DFT results

[DFT-r2SCAN] LiAl₇O₂N₆ [Pmc2₁, No. 26]: compression modulus = 171 GPa
[DFT-r2SCAN] (101̄7) intermetallic ScTi₂Mo₂Tc₂ surface [R3̄m, No. 166]: WF = 4.49 eV
[r²SCAN+rVV10] KInTe₂ (potassium indium telluride) [I4/mcm, No. 140]: ΔH_f = -0.88 eV per atom
[DFT-r2SCAN] NiGeSb2 [P21/c]: theoretical density = 7.16 g/cm³, decomposition energy (negative if stable) = 46 meV atom⁻¹, cohesive energy = 3.50 eV per atom, N(E_F) = 0.07 per eV per atom
[DFT-r2SCAN] intermetallic Mn₆Ga₂Al₅Sn [P4/nmm, No. 129]: largest local moment = 3.34 Bohr magnetons, magnetic polarization J = 0.00 T, abs(P(E_F)) = 0.00 %, FM stabilisation energy against the most favourable competing order = -41 meV per magnetic atom
[DFT-HSE06] NaLiTeS3 [P21/c]: calculated minimum direct energy gap = 2.29 eV, calculated E_g (with SOC) = 2.26 eV
[DFT-r2SCAN] C49 titanium disilicide: ΔH_f = -0.55 eV per atom [experimental value: TiSi2 (Fddd): formation enthalpy -42.9 kcal/mol (298 K)]
[DFT-r2SCAN] GaBAs2 [Pna21]: ΔH_f = -0.17 eV per atom
[DFT-r2SCAN] rhenium mononitride in the tungsten carbide structure: theoretical density = 16.71 g/cm³, cohesive energy = 5.56 eV per atom, N(E_F) = 0.703 per eV per atom
[DFT-r2SCAN] Gd24Ga8O47 [Pm]: ΔH_f = -3.33 eV per atom
[DFT-PBEsol] NbNi8 [I4/mmm]: shear modulus G = 93 GPa, tensile modulus = 246 GPa
[DFT-r2SCAN] TlAgCd₂Se₄ (thallium silver cadmium selenide) [I4̄2m, No. 121], V_Tl⁰ center, Tl-rich regime: ΔE_f = 3.05 eV
[r²SCAN+rVV10] Pd₃₃Se₄ (palladium selenide) [Amm2, No. 38] (remark: the magnetic order is undecided): magnetic moment = 0.23 μB/atom
[DFT-r2SCAN] intermetallic Sc₄NiAu₃Pb₄ [P6₃mc, No. 186]: magnetic moment = 0.00 μB/atom
[DFT-PBEsol] Rb₅Al₄Si₄ (rubidium aluminum silicide) [Cmmm, No. 65]: magnetic moment = 0.00 μB/atom
[r²SCAN+U] PdTi₁₁O₂₄ (palladium titanium oxide) [Pmmm, No. 47], (100) surface plane, on: cation: E_ads(NH₃) on a metal or metalloid ion = -1.25 eV
[DFT-PBEsol] (112̄2) CaY₃CuAu₃Si₄ surface [P6₃/mmc, No. 194]: γ_surf = 1.28 J/m²
[HSE06, as a correction to r²SCAN+rVV10] (110) Na₂SrTeI₂ surface [Ibam, No. 72], against: InP: IP (HSE06) = 5.26 eV, EA (HSE06) = 1.64 eV
[DFT-HSE06] CuHgBe2InTe5 [C2221]: mean atomic volume = 27.8 A^3/atom
[DFT-r2SCAN] Zr₂MoSi₄As₂ [I4/mmm, No. 139]: shear modulus G = 91 GPa, tensile modulus = 222 GPa
[r²SCAN+rVV10] Cu₃TaPdTe₄ (copper tantalum palladium telluride) [P4̄3m, No. 215]: mean atomic volume = 24.3 A^3/atom
[r²SCAN+rVV10] La2MnN3 [Immm]: mean atomic volume = 15.1 A^3/atom
[DFT-r2SCAN] Fe4Ir3Al [Pmmm]: mean atomic volume = 13.1 A^3/atom
[DFT-PBEsol] ZrIr [Pnma]: mean atomic volume = 17.9 A^3/atom [experimental value: ZrIr (Pm-3m): volume 18.26 Å³/atom (diffraction)]
[DFT-r2SCAN] Cs₆CaGe₈ (cesium calcium germanide) [Pa3̄, No. 205]: theoretical density = 3.52 g/cm³, decomposition energy (negative if stable) = 26 meV atom⁻¹, cohesive energy = 2.82 eV per atom
[r²SCAN+rVV10] VMnP (vanadium manganese phosphide) [P4/nmm, No. 129], (001) surface plane: WF = 3.55 eV
[DFT-r2SCAN] intermetallic La₂Ag₂Sn₃ [Cmcm, No. 63]: ΔH_f = -0.65 eV per atom
[TASK] Sn₂(BF₄)F₃ [P2₁3, No. 198]: calculated E_g = 6.46 eV
[DFT-HSE06] SrFe7Sc15InS32 [Cm]: theoretical density = 3.17 g/cm³, decomposition energy (negative if stable) = 25 meV atom⁻¹
[DFT-HSE06] Na₇AgTe₄ (sodium silver telluride) [P4₂/nmc, No. 137]: calculated minimum direct energy gap = 2.52 eV, calculated E_g (with SOC) = 2.28 eV
[DFT-r2SCAN] HoPdSb (holmium palladium antimonide) [Pnma, No. 62]: theoretical density = 9.99 g/cm³, decomposition energy (negative if stable) = 104 meV atom⁻¹, N(E_F) = 0.05 per eV per atom
[DFT-PBEsol] Mo₃C (molybdenum carbide) [P4/nmm, No. 129], (001) surface plane: γ_surf = 2.04 J/m²